Simulation summary

- CuGaW2O8 [P2], +1.5% biaxial strain in the (010) plane: DFT-PBE strain energy E<sub>s</sub> 3.633 meV atom⁻¹, half-trace of the in-plane stress tensor (compression negative) 3.698 GPa
- W2SeTe3 [P-3m1]: vdW-DF-cx calculated E<sub>gap</sub> 0.44 eV
- Sr2TiFeO6 [P4/mmm]: DFT-PBEsol formation energy per atom -2.67 eV/atom
- LaRu<sub>3</sub>Si<sub>2</sub> [P6/mmm], +1% (10-10) biaxial strain: PET-OMat-S (machine-learned potential) atomic volume 17.1 Å^3/atom [experimental value: unstrained LaRu3Si2 (P63/m): volume 16.55 Å³/atom (diffraction)]
- cubic diamond (C): PET-OMAD-S (machine-learned potential) bulk modulus 424 GPa [experimental value: bulk modulus 443 GPa (diamond)]
- cubic Mo<sub>4</sub>GaSe<sub>8</sub>, +1.6% (001) biaxial strain, out-of-plane dimension fixed: DFT-PBEsol strain energy E<sub>s</sub> 5.748 meV atom⁻¹, half-trace of the in-plane stress tensor (compression negative) 2.992 GPa
- SrPbTi<sub>2</sub>O<sub>6</sub> [P4/mmm], +2.25% (001) biaxial strain: hybrid DFT (HSE06) calculated minimum direct band gap 3.361 eV
- simple cubic Bi [Pm-3m]: PET-OMat-S (machine-learned potential) Hill shear modulus 18.05 GPa, VRH-averaged elastic modulus E 47.68 GPa, elastic constant C<sub>11</sub> 96.80 GPa, elastic constant C<sub>12</sub> 18.22 GPa, elastic constant C<sub>44</sub> 10.07 GPa, Poisson's ratio ν<sub>H</sub> in the Hill approximation 0.321 [experimental value: Bi (R-3m): shear modulus 12 GPa (static), Young's modulus 31.9 GPa (isotropic), Poisson's ratio 0.33 (polycrystal, 295 K)]